La2Sn3 in P-1 / r²SCAN / volume 30.3 Å³ per atom
TaGa in P4/mmm / r²SCAN / volume 16.3 Å³ per atom
Ag2CdSnSe2S2 in Pc / r2SCAN+rVV10 / volume 25.8 Å³ per atom
Ba3W2O9 in R-3m / r²SCAN / volume 14.2 Å³ per atom; vs experiment: Ba3W2O9 (R-3c): volume = 14.80 Å³/atom (diffraction)
V4GaSnC2 in P-6m2 / r²SCAN / volume 12.6 Å³ per atom
Sc15InW16N48 in R3 / r2SCANh / volume 11.5 Å³ per atom
CaSmAlO4 in I4mm / HSE / volume 11.5 Å³ per atom
Ba3Ag4Sn4 in Immm / r2SCAN+rVV10 / volume 28.2 Å³ per atom
Ti4N in Pmna / r²SCAN / volume 14.6 Å³ per atom
Y16CuSe15S16 in P1 / r²SCAN / volume 24.0 Å³ per atom
Y2Ga3Al3(BO3)8 in P1 / r²SCAN / volume 9.3 Å³ per atom
Li3BaGe2 in C2/m / r²SCAN / volume 21.2 Å³ per atom
Sc3Rh2Ga9 in Immm / r²SCAN / volume 16.4 Å³ per atom
Ca3Ga2N4 in C2/c / r²SCAN / volume 13.7 Å³ per atom
Ca2In2O5 in Ima2 / r²SCAN / volume 14.2 Å³ per atom
NdMn3V4O12 in Im-3 / r²SCAN / volume 10.3 Å³ per atom
Ba2Y3S6 in C2/m / r2SCAN+rVV10 / volume 27.4 Å³ per atom
FeV2O6 in C2/m / r2SCAN+U / volume 11.3 Å³ per atom
Nb5W3 in R3m / r²SCAN / volume 17.0 Å³ per atom
In7Ga24AlO48 in Cm / B3LYP / volume 12.0 Å³ per atom
DyPt2Ge2 in I4/mmm / r²SCAN / volume 18.5 Å³ per atom
Ti2V4O9 in P-3c1 / r2SCAN+rVV10 / volume 10.1 Å³ per atom
Cu6ZnGe in P-6m2 / r²SCAN / volume 12.1 Å³ per atom
Sc3Ge7 in Cmmm / GGA-PBEsol / volume 17.6 Å³ per atom
Ti3CuS in Cmcm / r²SCAN / volume 15.6 Å³ per atom
Mg4HfN4 in Cmcm / r²SCAN / volume 12.9 Å³ per atom
Mg16TiAl12 in I-43m / r²SCAN / volume 19.4 Å³ per atom
HgZn3Se4 in P-43m / r²SCAN / volume 24.3 Å³ per atom
LiBaP in P63/mmc / HSE / volume 25.4 Å³ per atom
Sn4Se3S in Pm / HSE / volume 27.2 Å³ per atom
scheelite SrWO4 in I41/a / r2SCAN+U / volume 14.7 Å³ per atom
ThNI in P4/nmm / r2SCAN+rVV10 / volume 26.1 Å³ per atom